Computed values

tetragonal Sc3Pb [I4/mmm], (100) facet, 4.3 Å thin film; PBE; density of states within about 0.2 eV of the Fermi energy: 2.059 states/eV per atom
trigonal CdSiS3 [P3m1]; PBE+D3(BJ); B0: 43 GPa
monoclinic HfW2NbO8 [P2/m]; r2SCAN; density of states within about 0.4 eV of the Fermi energy: 0.419 states/eV per atom
TiN, (001) facet, 10.5 Å thin film; SevenNet-l3i5 (machine-learned potential); specific surface energy: 1.68 J/m²
trigonal WMoC [P3m1]; PET-MAD-S 1.6 (machine-learned potential); mean atomic volume: 12.5 A^3/atom
tetragonal MoSi2; PBEsol; density of states within about 0.2 eV of the Fermi energy: 0.085 states/eV per atom
cubic AlN [F-43m], (110) facet, 4.7 Å thin film; PBEsol; ionization energy: 5.17 eV; vs expt.: AlN (P63mc): ionisation energy = 9.5 eV (air-exposed epitaxial film, unchanged after sputter and anneal, synchrotron ARUPS)
HfSSe [P2/m]; PBE+D3(BJ); cell length a: 5.957 Å; lattice constant b: 3.657 Å; unit-cell parameter c: 6.320 Å; ρ_calc: 6.985 g/cm3; mean nearest-neighbour distance: 2.580 Å; β (conventional cell): 91.20 °
monoclinic SnGeSi4N8 [Pm], Sn_Si[0] (site 3 of 4), supercell size: 28 atoms, reference: pure elements; PBE+D3(BJ) (remark: doubtful: it includes the strain energy of another functional's geometry); energy of formation: 4.05 eV
WAl4 [I4/m], (110) surface, 4.6 Å film; PET-OMat-S (machine-learned potential); specific surface energy: 1.57 J/m²
α-ThSi2-type LaSi2 [I41/amd], (100) surface, 10.7 Å film; LDA; E_vac − EF: 3.69 eV
Hf2Te2HF3 [Fmmm]; PET-MAD-S 1.6 (machine-learned potential); mean atomic volume: 23.4 A^3/atom
monoclinic Ge3Si3N8 [Cc], In_Ge (site 1 of 3), sublattice concentration 1/6; PBE; cell length a: 8.221 Å; lattice constant b: 14.13 Å; unit-cell parameter c: 5.847 Å; ⟨d⟩ from the doped site to its 4 NNs: 2.062 Å; volumetric strain based on volume per atom: 3.568 %
low cristobalite (SiO2), (100) facet, 5.1 Å thin film; HSE06@PBE; ionization energy: 9.93 eV; vs expt.: SiO2 (amorphous): ionisation energy = 9.4 eV
monoclinic WMo2S3Se3 [Cm], two-dimensional crystal, 2L; r2SCAN+D3(BJ); conduction-band effective mass: 0.46 mₑ
rhombohedral LaAlO3 [R-3c], (11-20) facet, 8.0 Å thin film; r2SCAN+D4; ionization energy: 6.38 eV
CaHCl [P63/mmc], (11-20) surface, 3.8 Å film; PBE; specific surface energy: 0.34 J/m²
tetragonal CaNi2Si2 [I4/mmm], (100) facet, 4.0 Å thin film; PBE; specific surface energy: 1.32 J/m²
Ti5Ga4 [P63/mcm], neutral Ti vacancy (14-fold site), 36-atom cell; r2SCAN; average outward relaxation of the first-neighbor shell around the defect: -0.012 Å; maximum host-atom displacement Δr_max: 0.100 Å
h-MgO [P63/mmc], (0001) surface, 6.3 Å film; HSE06; calculated direct band gap: 4.958 eV; vs expt.: bulk MgO (rock salt, Fm-3m): band gap = 7.83 eV
hexagonal MoN [P63/mmc], v_N[0], periodic cell with 32 atoms; PBE; average outward relaxation of the first-neighbor shell around the defect: -0.001 Å; maximum host-atom displacement Δr_max: 0.062 Å
LiGaSeS [Cm]; PBE+D3; Debye characteristic temperature from elastic data: 264.9 K
trigonal HfTiSe4 [P-3m1], O_i[0], periodic cell with 24 atoms; PBEsol; density of states within about 0.4 eV of the Fermi energy: 0.289 states/eV per atom
chalcopyrite CdSnAs2, (110) facet, 6.5 Å thin film; HSE06; ionization energy: 5.33 eV